First-principles data

According to PET-OMat-S (machine-learned potential), Au₂Ge₂Se₅ in No. 164 has an enthalpy of formation of -0.1 eV/atom. According to PBEsol, HgAs2O6 in P-31m (+0.75% biaxial strain in the (0001) plane) has an a-axis lattice constant of 4.944 angstrom, a unit cell dimension c of 4.972 angstrom, a mass per unit volume of 7.044 g cm⁻³, an average distance from each atom to its closest neighbor of 1.917 angstrom, a minimum distance from As to its nearest neighbors of 1.860 angstrom and a longest As–X distance (X = first-shell neighbor) of 1.860 angstrom. As measured, unstrained HgAs2O6 (PbSb2O6 type, P-31m) has a = 4.84, c = 4.98 Å. According to Stillinger-Weber (force field), Cd6SSe4Te in P3m1 has a Voigt–Reuss–Hill shear modulus of 29.27 GPa, a Young's modulus (Voigt–Reuss–Hill average) of 73.89 GPa, a single-crystal elastic constant C11 of 90.82 GPa, a single-crystal elastic constant C12 of 32.80 GPa, a single-crystal elastic constant C13 of 29.95 GPa and a single-crystal elastic constant C33 of 99.01 GPa. According to PET-OMat-S (machine-learned potential), Ag₇Cd in No. 65 ((010)-plane biaxial strain: +2%) has an E_strained − E_unstrained of 2.311 meV per atom and a ⟨σ_∥⟩ (tension positive) of 0.932 GPa. At the LDA level, a 2D form of MoSeTe shows an a-axis lattice constant of 3.361 angstrom, an average distance from each atom to its closest neighbor of 2.574 angstrom and a geometric thickness (center to center of the outermost atoms) of 3.462 angstrom. At the PBE level, FeSi-type RuSi in P213 (at 1.5 GPa) shows a calculated smallest valence-to-conduction band gap at the same k-point of 0.334 eV. Measurements on RuSi (P213) at ambient pressure find a band gap of 0.31 eV (activated resistivity). At the rev-vdW-DF2 level, ordered Ti₀.₅Hf₀.₅Si₀.₅Ge₀.₅ in No. 47 (at the lattice parameters of TiNbSiGe) shows a DOS within ~0.2 eV of E_F of 0.527 states/eV per atom. According to PET-OMat-S+D3(BJ) (machine-learned potential), β-mercury(I) molybdate in No. 14 (uniaxially strained by +2.4% along [001]) has an atomic volume of 18 A^3/atom. According to r2SCAN, CsInNb₂O₇ in No. 123 has an enthalpy of formation of -2.4 eV/atom. At the B3PW91 level, ordered Cd₀.₅Zn₀.₅Te in No. 156 shows a calculated smallest valence-to-conduction band gap at the same k-point of 1.953 eV. According to PBE, Al₃NV in No. 221 (at the lattice parameters of VFe₃N) has a DOS within ~0.2 eV of E_F of 0.800 states/eV per atom and a maximum local spin moment of 0.594 μB. According to PBE+D3(BJ), ordered WSe₀.₂₅Te₁.₇₅ in No. 6 ((001)-plane biaxial strain: -1.5%) has an E_strained − E_unstrained of 5.285 meV per atom and a ⟨σ_∥⟩ (tension positive) of -2.499 GPa. According to CHGNet 0.3.0 (machine-learned potential), a 2D form of GeSSe (remark: without LO-TO splitting) has a highest phonon wavenumber at q = 0 (without LO–TO splitting) of 318 cm⁻¹. According to r2SCAN, ordered La₂Hf₀.₅Ti₁.₅O₇ in No. 166 ((0001)-plane biaxial strain: -2.4%) has a calculated band-gap energy of 3.5 eV. According to PBEsol, rutile titanium(IV) oxide in No. 136 ((110)-plane biaxial strain: -1.5%) has an E_strained − E_unstrained of 9.323 meV per atom and a ⟨σ_∥⟩ (tension positive) of -9.937 GPa. At the SevenNet-l3i5 (machine-learned potential) level, O₆PbSr₂Ti in No. 123 shows an enthalpy of formation of -2.3 eV/atom. At the PBEsol level, HgIn in No. 166 ((0001)-plane biaxial strain: -2.4%) shows an atomic volume of 24 A^3/atom. Experiment gives unstrained HgIn (R-3m) a volume of 24.12 Å³/atom (diffraction). At the PBE level, ordered Mg₀.₅Cd₀.₂₅Zn₀.₂₅O in No. 99 shows a bulk elastic modulus of 126 GPa. At the PBE level, B₆Ba₂CdO₁₂ in No. 148 shows a mass per unit volume of 3.967 g cm⁻³, an average distance from each atom to its closest neighbor of 1.545 angstrom, an a-axis lattice constant of 7.232 angstrom, a unit cell dimension c of 17.85 angstrom and an average of the 6 shortest interatomic distances from the Cd site of 2.363 angstrom. Experiment gives B6Ba2CdO12 (R-3) a = 7.143, c = 17.405 Å (X-ray diffraction). According to PBE, GaAlN2 in P3m1 (-1% uniaxial strain along [1-100]) has an a-axis lattice constant of 3.151 angstrom, a unit cell dimension c of 10.29 angstrom, a mass per unit volume of 4.649 g cm⁻³, an average distance from each atom to its closest neighbor of 1.921 angstrom, a minimum distance from Al to its nearest neighbors of 1.907 angstrom and a longest Al–X distance (X = first-shell neighbor) of 1.921 angstrom. At the PBE+U level, CsAg3Co4F12 in Amm2 shows an enthalpy of formation of -2.0 eV/atom. At the PET-OMat-S (machine-learned potential) level, CuAu-I ordered Ga₀.₅In₀.₅As ((001)-plane biaxial strain: -0.5%) shows an atomic volume of 27 A^3/atom. At the BLYP level, Sr2YTaF12 in C222 (remark: doubtful: it includes the strain energy of another functional's geometry) shows an enthalpy of formation of -3.8 eV/atom. According to PBE, HfZr3O8 in Pmmm (at 9 GPa) has an atomic volume of 11 A^3/atom. According to r²SCAN+D3(BJ), Al₂LaO₆Y in No. 155 (uniaxially strained by +2.4% along [112̄0]) has a polarization-averaged long-wavelength refractive index of 2.038. At the PBEsol level, ordered Ge₀.₅Si₀.₅O₂ in No. 5 shows an atomic volume of 16 A^3/atom. At the PBE+U level, CrI₆O₁₈Sr in No. 146 shows an a-axis lattice constant of 11.21 angstrom and a unit cell dimension c of 11.35 angstrom. According to LDA, sodium metaantimonate in No. 161 has an enthalpy of formation of -1.8 eV/atom. At the PBE level, a 2D form of ordered W₀.₅Mo₀.₅O₃ shows a calculated smallest valence-to-conduction band gap at the same k-point of 2.244 eV. According to PBE, InGaN2 in P3m1 has a single-crystal elastic constant C33 of 284.1 GPa, a single-crystal elastic constant C44 of 59.06 GPa, a polycrystalline Poisson's ratio ν (Hill average) of 0.286, a theoretical Vickers hardness (H_v, empirical model) of 10.46 GPa, a polycrystalline longitudinal sound velocity of 6.033 km s⁻¹ and a v_t (polycrystal) of 3.305 km s⁻¹. At the PW91 level, ordered PbS₀.₂₅Se₀.₇₅ in No. 74 (remark: doubtful: it includes the strain energy of another functional's geometry) shows a ΔE vs. Pmm2 order of -0.697 meV per atom. At the PBEsol+U level, a 2D form of Cl₂NiO₈ shows a maximum local spin moment of 1.723 μB.